{"formula": "cubic perovskite BaMoO3", "sg": "No. 221", "case": "Te incorporated on the Mo sublattice (Te_Mo), sublattice concentration 1/8", "xc": "HSEsol", "electronic DOS in a window of about ±0.4 eV centered on the Fermi energy [states/eV per atom]": 0.233}
{"formula": "IrSn", "sg": "No. 164", "case": "Mg incorporated on the Sn sublattice (Mg_Sn), sublattice concentration 1/18", "xc": "SOGGA11", "electronic DOS in a window of about ±0.4 eV centered on the Fermi energy [states/eV per atom]": 0.427}
{"formula": "Pd3Al", "sg": "Pm-3m", "xc": "GGA-PBEsol", "electronic DOS in a window of about ±0.4 eV centered on the Fermi energy [states/eV per atom]": 0.723, "modulus of rigidity (Hill average) [GPa]": 61.06, "Young's modulus (Voigt–Reuss–Hill average) [GPa]": 165.6, "single-crystal elastic constant C11 [GPa]": 233.9, "single-crystal elastic constant C12 [GPa]": 170.0, "single-crystal elastic constant C44 [GPa]": 94.13}
{"formula": "Mg10Zn2Sc", "sg": "No. 1", "case": "near configuration", "xc": "GGA-PBEsol", "electronic DOS in a window of about ±0.4 eV centered on the Fermi energy [states/eV per atom]": 0.423, "pair binding energy (negative = bound) [eV]": 0.123}
{"formula": "Ga2Sn2Bi", "sg": "No. 139", "case": "neutral Ga interstitial (Ga_i), supercell size: 25 atoms", "xc": "mBEEF", "electronic DOS in a window of about ±0.4 eV centered on the Fermi energy [states/eV per atom]": 0.452}
{"formula": "Ca2YCu2", "sg": "No. 127", "case": "neutral vacancy on the Y sublattice (V_Y), supercell size: 30 atoms", "xc": "r²SCAN", "electronic DOS in a window of about ±0.4 eV centered on the Fermi energy [states/eV per atom]": 0.699}
{"formula": "Fe3Ge", "sg": "No. 221", "xc": "r²SCAN", "electronic DOS in a window of about ±0.4 eV centered on the Fermi energy [states/eV per atom]": 0.495, "spin polarization near the Fermi level [%]": 2.63, "largest local magnetic moment (spin contribution) [Bohr magnetons]": 2.749, "experimental value": "ordered moment 2.2 μB (for Fe, magnetization and Mossbauer spectroscopy)"}
{"formula": "Sc6BSe5", "sg": "C2/m", "case": "Br substituting for Se (site 3 of 3), 1 in 15", "xc": "HSE", "electronic DOS in a window of about ±0.4 eV centered on the Fermi energy [states/eV per atom]": 0.370}
{"formula": "LaFeO3", "sg": "No. 62", "xc": "r²SCAN", "electronic DOS in a window of about ±0.4 eV centered on the Fermi energy [states/eV per atom]": 0.155, "spin polarization near the Fermi level [%]": -25.76, "largest local magnetic moment (spin contribution) [Bohr magnetons]": 4.058, "experimental value": "ordered moment 3.77 μB (powder, for Fe, time-of-flight neutron diffraction)"}
{"formula": "Mg2ScZn", "sg": "No. 99", "xc": "optB88-vdW", "electronic DOS in a window of about ±0.4 eV centered on the Fermi energy [states/eV per atom]": 0.704}
{"formula": "Au", "case": "Ca at a substitutional site (Ca_Au), dopant: Ca, 1.85%", "xc": "GGA-PBEsol", "electronic DOS in a window of about ±0.4 eV centered on the Fermi energy [states/eV per atom]": 0.290}
{"formula": "Sc4Zr5", "sg": "No. 139", "case": "Hf incorporated on the Zr sublattice (Hf_Zr) (next to 4 Sc and 8 Zr), sublattice concentration 1/15", "xc": "r²SCAN+SOC", "electronic DOS in a window of about ±0.4 eV centered on the Fermi energy [states/eV per atom]": 1.328}
{"formula": "LaAu4Ga3", "sg": "No. 123", "case": "Pb incorporated on the Ga sublattice (Pb_Ga) (5-fold site), sublattice concentration 1/12", "xc": "GGA-PBEsol", "electronic DOS in a window of about ±0.4 eV centered on the Fermi energy [states/eV per atom]": 0.434}
{"formula": "ScCo2C", "sg": "No. 180", "xc": "HISS", "electronic DOS in a window of about ±0.4 eV centered on the Fermi energy [states/eV per atom]": 0.399}
{"formula": "LaScZn2", "sg": "No. 123", "case": "Ca incorporated on the La sublattice (Ca_La), sublattice concentration 1/8", "xc": "r²SCAN", "electronic DOS in a window of about ±0.4 eV centered on the Fermi energy [states/eV per atom]": 0.822}
{"formula": "Pd3In", "sg": "No. 221", "case": "Mn incorporated on the In sublattice (Mn_In), sublattice concentration 1/8", "xc": "r²SCAN", "electronic DOS in a window of about ±0.4 eV centered on the Fermi energy [states/eV per atom]": 0.722, "spin polarization near the Fermi level [%]": 0.99, "M_tot per cell [Bohr magnetons]": 4.474, "largest local magnetic moment (spin contribution) [Bohr magnetons]": 4.303}
{"formula": "Sc6Ge2PS3", "sg": "No. 12", "case": "neutral S antisite on the Ge site (S_Ge), supercell size: 36 atoms", "xc": "HSE", "electronic DOS in a window of about ±0.4 eV centered on the Fermi energy [states/eV per atom]": 0.238}
{"formula": "NbIr2Co", "sg": "No. 123", "case": "Mn incorporated on the Co sublattice (Mn_Co), sublattice concentration 1/8", "xc": "HSE", "electronic DOS in a window of about ±0.4 eV centered on the Fermi energy [states/eV per atom]": 0.323, "spin polarization near the Fermi level [%]": -30.42, "M_tot per cell [Bohr magnetons]": 15.75, "largest local magnetic moment (spin contribution) [Bohr magnetons]": 3.980}
{"formula": "V3Co", "sg": "Pm-3n", "case": "Pd substituting for Co, 1 in 8", "xc": "r²SCAN", "remark": "doubtful: the average over energy may be far from the value at the Fermi level itself, and can even change the other way", "electronic DOS in a window of about ±0.4 eV centered on the Fermi energy [states/eV per atom]": 1.006}
{"formula": "Ba2Ag6In", "sg": "P-3m1", "xc": "r²SCAN-L", "electronic DOS in a window of about ±0.4 eV centered on the Fermi energy [states/eV per atom]": 0.427}
{"formula": "Mg2IrSi2", "sg": "No. 127", "case": "neutral Si antisite on the Mg site (Si_Mg), supercell size: 40 atoms", "xc": "OFR2", "electronic DOS in a window of about ±0.4 eV centered on the Fermi energy [states/eV per atom]": 0.195}
{"formula": "La2RhNi3Si4", "sg": "No. 115", "case": "neutral La interstitial (La_i), supercell size: 30 atoms", "xc": "r²SCAN+rVV10", "electronic DOS in a window of about ±0.4 eV centered on the Fermi energy [states/eV per atom]": 0.452}
{"formula": "CaYAuGe", "sg": "No. 216", "case": "Al incorporated on the Ge sublattice (Al_Ge), sublattice concentration 1/8", "xc": "HSE", "electronic DOS in a window of about ±0.4 eV centered on the Fermi energy [states/eV per atom]": 0.250}
{"formula": "WIrCo2", "sg": "No. 40", "case": "Mn incorporated on the Co sublattice (Mn_Co) (next to 6 Co, 2 Ir and 4 W), sublattice concentration 1/16", "xc": "HSE12s", "electronic DOS in a window of about ±0.4 eV centered on the Fermi energy [states/eV per atom]": 0.371, "spin polarization near the Fermi level [%]": 32.80, "largest local magnetic moment (spin contribution) [Bohr magnetons]": 3.728}